optB88-vdW gives orthorhombic Pt3Ti5 [Cmmm] a computed band-gap energy of 0.0 eV.
DFT (PBEsol) gives monoclinic Au6Sb3Te2Se [Cm] a computed band-gap energy of 0.0 eV.
PBEsol+DMFT gives Ag2Ni2AsP [P4mm] a computed band-gap energy of 0.0 eV.
HSE06 hybrid DFT predicts that trigonal TiSi5C6 [P3m1] has a computed band-gap energy of 1.7 eV.
HSE06+D3(BJ) predicts that LiZnCl3 [Cmc21] has a computed band-gap energy of 5.9 eV.
HSE06 hybrid DFT gives tetragonal strontium orthoplumbate (Sr2PbO4) [I4/mmm] (on the lattice of Sr2GeO4) a computed band-gap energy of 3.1 eV. Experimentally, Sr2PbO4 (Pbam) has an optical gap of 1.75 eV (roughly, at room temperature, by diffuse reflectance, on a powder).
HSE06 hybrid DFT gives infinite-layer NiLaO2 (-3% biaxial strain in the (100) plane) a computed band-gap energy of 0.0 eV.
r2SCAN+SOC predicts that Zr2CN [Pmma] has a computed band-gap energy of 0.0 eV.